monoclinic Li2Ge2Te3 [C2/m] by DFT-PBEsol → me* 0.41 m0
triclinic C8H12S4 [P-1], 1.5 GPa by r2SCAN+rVV10 (remark: doubtful: the k-points may have missed a band edge, or a crossing of bands) → me* 2.04 m0
orthorhombic In2Ba2O5 [Ima2] by DFT-r2SCAN → me* 0.27 m0
monoclinic TaLaBa2O6 [C2/m], ε_[100] = -0.5%, uniaxial by DFT-PBEsol (remark: doubtful) → me* 0.74 m0
CdZn4Se3Te2 [Cm], +1.6% biaxial strain in the (001) plane, other dimensions held by DFT-PBEsol → me* 0.07 m0
rhombohedral HgPdF6 [R-3] by TASK → me* 2.90 m0
monoclinic Al2Se5 [C2/m], 3 GPa by r2SCAN+D3(BJ) → me* 0.26 m0
cubic CaSiO3 perovskite [Pm-3m], biaxial ε∥ = -0.75%, (001) plane by DFT-r2SCAN → me* 0.39 m0
elpasolite YbNaCs2Cl6, biaxial ε∥ = +2.4%, (001) plane by DFT-r2SCAN → me* 1.29 m0
monoclinic ordered In0.375Ga0.5Al0.125N [Pm] by mBJ → me* 0.20 m0
tetragonal HgI [I4/mmm] by HSE06+D3 → me* 0.21 m0
CdSnO2 [Pmm2], at 4 GPa by r2SCAN+D3(BJ) → me* 0.31 m0
Ba3SeO6 [R-3] by DFT-PBEsol → me* 0.60 m0
wurtzite InP [P63mc], shear strain of +1.5% between the [0001] and [1-100] directions by OFR2 → me* 0.07 m0 [experimental value: InP (P63mc): electron mass 0.078 m_e (nanostructure, along c, magneto-photoluminescence up to 29 T)]
monoclinic Pb3Ca2O8 [C2/m] by DFT-PBEsol → me* 0.34 m0
hexagonal RhAuO2 [P63/mmc] by N12 → me* 0.55 m0
trigonal ordered SrCd0.5Zn0.5OSe [P3m1], lattice parameters set to Sr2CdZnO2S2 values by SCAN+rVV10 → me* 0.23 m0
monoclinic TeOI2 [P21/c], 1 GPa by HSE06+D3(BJ) → me* 0.87 m0
CaZnO2 [Pmmn], -2.4% biaxial strain in the (001) plane by DFT-PBEsol → me* 0.31 m0
MgInBr3 [Pnma] by DFT-r2SCAN → me* 0.54 m0
C14H4S12 [P-1] by mTASK (remark: doubtful) → me* 2.46 m0
Ba3As2N [P-62m] by rMS-RPBEl → me* 0.28 m0
rhombohedral TiNBr [R-3m], biaxial ε∥ = +1.5%, (0001) plane by r2SCAN+rVV10 → me* 1.33 m0
Ba2CrNbO6 [Fm-3m], -0.8% uniaxial strain along [111] by DFT-PBEsol (remark: not the ground state) → me* 0.57 m0